Task: estimate the vdW-DF-cx result for Ge2 Hf1 O8 Ti1 (space group C222, no. 21) (remark: doubtful: it includes the strain energy of another functional's geometry).
Answer: formation energy from the elements -2.50 eV/atom

Q: What does DFT (LDA) give for Ba1 Bi1 Mn2 Sb1 (space group P3m1, no. 156) (keeping the CaMn2SbBi lattice)?
A: The average nearest-neighbor distance is 2.620 Å and the average distance from the Ba site to its 6 nearest neighbors is 3.218 Å.

Q: What does DFT-PBE give for face-centered cubic silver?
A: The average volume per atom is 17.8 Å^3/atom.
In experiments on it, the volume is 16.87 Å³/atom (diffraction).

Task: estimate the MACE-MPA-0 (machine-learned potential) result for the Zr-Ta compound ZrTa (space group R-3m, no. 166).
Answer: average volume per atom 20.4 Å^3/atom